Computed values

[DFT-r2SCAN] orthorhombic magnesium thorium sulfide (Mg2ThS4) in Cmmm (remark: without LO-TO splitting): highest zone-center phonon frequency = 312 cm-1
[AM05] monoclinic ZnWO4: volume = 11.0 Å³/atom; vs measured: volume = 11.03 Å³/atom (diffraction)
[DFT-r2SCAN] hexagonal Ru7Ir intermetallic in P-6m2: density = 13.75 g/cm³, mean distance to the nearest neighbour = 2.639 Å, lattice constant a = 2.707 Å, lattice constant c = 17.12 Å, mean distance from the Ir site to its 12 nearest neighbours = 2.697 Å
[PET-OMat-S (machine-learned potential)] monoclinic ordered TiTe0.75Se0.25 in C2, on the lattice of Hf4Te3Se (remark: without LO-TO splitting): highest zone-center phonon frequency = 220 cm-1
[SevenNet-0 (machine-learned potential)] ScPd4Au in F-43m: bulk modulus = 142 GPa
[r2SCAN+D4] BaCdS2O8 in R-3: calculated band gap = 5.39 eV
[DFT-PBEsol] cubic LiBC4As4 in P-43m: volume = 30.0 Å³/atom
[TPSS] cubic In4TeN3 in Pm-3m: density of states within about 0.4 eV of the Fermi level = 0.137 states/eV per atom